Computed values

Formula; Space group; Case; Functional; Remark; ω_max(Γ) [cm⁻¹]; expt.
Pb2SeTe; P4mm; -1% [001] uniaxial strain; MACE-MPA-0 (machine-learned potential); without LO-TO splitting; 98; -
TiW; Cmmm; +3.6% [001] uniaxial strain; PBE; without LO-TO splitting; 220; -
WSeTe; -; sheet, biaxial strain ε_∥ = +4.5%; r2SCAN; without LO-TO splitting; 267; -
sinoite (Si2N2O); -; +2% [001] uniaxial strain; PBEsol; without LO-TO splitting; 1062; -
C; R-3m; (0001) in-plane biaxial strain of -2%; GFN1-xTB (tight binding); without LO-TO splitting; 1635; unstrained C (diamond, Fd-3m): highest zone-centre phonon = 1332 cm⁻¹ (single crystal, Raman)
chalcopyrite AgGaSe2; I-42d; -; LDA; without LO-TO splitting; 250; highest zone-centre phonon = 252 cm⁻¹ (by infrared spectroscopy)
MoAsBr; P-6m2; -; rVV10; without LO-TO splitting; 214; -
InGa2N3; I-4m2; -; GFN1-xTB (tight binding); without LO-TO splitting; 471; -
HfTiNb2N4; P2/m; -; PET-MAD-S 1.6 (machine-learned potential); without LO-TO splitting; 579; -
Cd4Mn2S3Se3; P3m1; -; PET-OMat-S (machine-learned potential); without LO-TO splitting; 299; -
Sn2GeSiO8; Pmmm; -; SevenNet-l3i5 (machine-learned potential); without LO-TO splitting; 802; -
SnSiN2O; Cc; -; PBE; without LO-TO splitting; 931; -
Nb2S3Se; P3m1; -; PBE+D3(BJ); without LO-TO splitting; 388; -
Mg4S2SeTe; P3m1; -4.5% (0001) biaxial strain, out-of-plane dimension fixed; PBE; without LO-TO splitting; 417; -
HfCl4; P2/c; +1% [100] uniaxial strain; PBE+D3(BJ); without LO-TO splitting; 384; -
B2PN; P-4m2; (001) in-plane biaxial strain of -2.4%; r2SCAN; without LO-TO splitting; 951; -
α2-Ti3Ga; -; +1.5% strain along [11-20], no Poisson relaxation; PBEsol; without LO-TO splitting; 278; -
Hg4SSeTe2; P-42m; -; r2SCAN; without LO-TO splitting; 221; -
ZnSiO3; C2/m; +2% [010] uniaxial strain; r2SCAN; without LO-TO splitting; 927; -
In2GaP2Sb; P3m1; -; LDA; without LO-TO splitting; 352; -
Pb2ZrTiO6; Pmm2; -; MACE-MPA-0 (machine-learned potential); "doubtful: it relaxed to a cell whose proportions differ from the given one's by over 8%; without LO-TO splitting"; 739; -
Zr5SiN8; R-3m; -; PET-OMat-S (machine-learned potential); without LO-TO splitting; 781; -
YTaO4; P-4m2; -; MACE-MPA-0 (machine-learned potential); without LO-TO splitting; 655; YTaO4 (M fergusonite (monoclinic)): highest zone-centre phonon = 825 cm⁻¹ (Raman-active modes only, Raman spectroscopy)
LaYFe2O6; P4/mmm; -; PET-OMat-S (machine-learned potential); without LO-TO splitting; 716; -
MoSi2C3; P3m1; -; PET-OMat-S (machine-learned potential); without LO-TO splitting; 829; -
PbRu2NbO6; P4/mmm; -; MACE-MPA-0 (machine-learned potential); without LO-TO splitting; 858; -
ScPb2TaO6; Amm2; -; PET-OMat-S (machine-learned potential); without LO-TO splitting; 722; ScPb2TaO6 (Fm-3m): highest zone-centre phonon = 830 cm⁻¹ (Raman scattering)
Sn2GeC; P-4m2; -; r2SCAN; without LO-TO splitting; 479; -
SnSi3Ge4; Amm2; -; PBE; without LO-TO splitting; 379; -
ZnSiN2; P3m1; (0001) in-plane biaxial strain of +3.6%; LDA; without LO-TO splitting; 980; -
SnO2; Pbcn; using the TiO2 cell parameters; r2SCAN; without LO-TO splitting; 903; unstrained SnO2 (rutile, P42/mnm): highest zone-centre phonon = 779.2 cm⁻¹ (powder, Raman)
AlSb; F-43m; at 4.5 GPa; r2SCAN; without LO-TO splitting; 340; AlSb (F-43m) at ambient pressure: highest zone-centre phonon = 319 cm⁻¹ (infrared reststrahlen reflectivity)